formula, space group, case, theory, remark, result, measured
SnTiSr2O6, "I4/m, tetragonal", -, r²SCAN, -, calculated bandgap energy 3.60 eV, -
NiCo4Sc5, "P4/mmm, tetragonal", [100] axis strained uniaxially by +0.8%, PBEsol, -, D(E) averaged from about 0.2 eV below to about 0.2 eV above E_F 0.563 states/eV per atom; spin polarization around the Fermi energy 14.56 %; largest on-site spin moment 0.316 μB; strain energy 0.167 meV atom⁻¹; uniaxial tensile stress (negative in compression) 0.946 GPa, -
BeZn4S5, I-4m2, -1.2% biaxial strain in the (001) plane, PBEsol, -, total (electronic + ionic) dielectric constant 8.7, -
Zn2CdBeS4, "R3m, rhombohedral", -, MS-PBEl, -, formation enthalpy -0.72 eV per atom, -
BiMgCaCl, "R-3m, rhombohedral", -, PET-MAD-S 1.6+D3(BJ) (machine-learned potential), -, elastic stiffness constant C44 27.94 GPa; ν (Hill average) 0.281, -
LuYKF7, "Amm2, orthorhombic", -, r2SCAN+D3(BJ), doubtful, directional harmonic mean hole mass ⟨1/m_h*⟩⁻¹ 6.014 m_e, -
manganese metasilicate, "R-3, rhombohedral", -, r²SCAN, -, cell volume per atom 9.4 Å^3/atom, MnSiO3 (P-1): volume = 11.50 Å³/atom (diffraction)
Pb4SrBaTe6, "C2/m, monoclinic", -, WC, doubtful: it includes the strain energy of another functional's geometry, excess enthalpy over a mechanical mixture of Immm SrPb2Te3 and Immm BaPb2Te3 -0.279 meV atom⁻¹, -